Computed values

* ordered Ga1.5Al0.5O3 (R3, #146), +1.6% (0001) biaxial strain, out-of-plane dimension fixed: HSE06@PBE calculated band gap Eg 4.77 eV; vs expt.: Ga1.5Al0.5O3 (alloy, monoclinic beta, C2/m): band gap 5.15 eV (film, XPS energy loss onset)
* CaH2InN (P-6m2, #187): r2SCAN calculated band gap Eg 0.81 eV
* GaO3Sc (R3, #146): r2SCANh calculated band gap Eg 5.52 eV
* willemite-II Si3N4 (I-43d), +1% biaxial strain in the (001) plane: GFN1-xTB (tight binding) calculated band gap Eg 4.48 eV; vs expt.: unstrained Si3N4 (amorphous): band gap 5.0 eV (298 K)
* rock salt BaS (Fm-3m, #225): HSE06@PBE calculated band gap Eg 3.10 eV; vs expt.: band gap 4.0 eV
* BeCdIN (P3m1, #156), at 5 GPa: GW (G0W0 from PBEsol) calculated band gap Eg 1.55 eV
* Al3Co2Cu3 (P-6m2, #187): PBE calculated band gap Eg 0.00 eV
* CoNiSi (P63/mmc, #194), in the unit cell of PdNiSi: revPBE calculated band gap Eg 0.00 eV
* ordered Ti0.5Zr0.5O2 (Cmmm, #65): HSE06 calculated band gap Eg 3.63 eV; vs expt.: Ti0.5Zr0.5O2 (alloy, Pbcn): band gap 3.65 eV (diffuse reflectance at room temperature)
* HfNTi (Cmmm, #65): rSCAN calculated band gap Eg 0.00 eV
* ordered Sn0.125Si0.875C (P3m1, #156), +2.4% (0001) biaxial strain, out-of-plane dimension fixed: r2SCAN+SOC calculated band gap Eg 1.39 eV
* AlAs4Ga6P3 (R3m, #160), biaxial ε∥ = +2%, (0001) plane: PBEsol calculated band gap Eg 0.65 eV
* ZrSnSe4 (P-3m1): HSE06@PBE calculated band gap Eg 1.08 eV
* anatase HfO2, +1% (001) biaxial strain, out-of-plane dimension fixed: HSE06@PBE calculated band gap Eg 6.20 eV; vs expt.: unstrained HfO2 (monoclinic, P21/c): band gap 6.0 eV (approximate)
* C2N3Nb2W3 (Pm, #6), biaxial ε∥ = +1%, (010) plane: PBEsol calculated band gap Eg 0.00 eV
* FeGaMo (I4mm, #107), uniaxial strain ∥ [001]: +3.6%, transverse dimensions constant: PBE (remark: doubtful) calculated band gap Eg 0.00 eV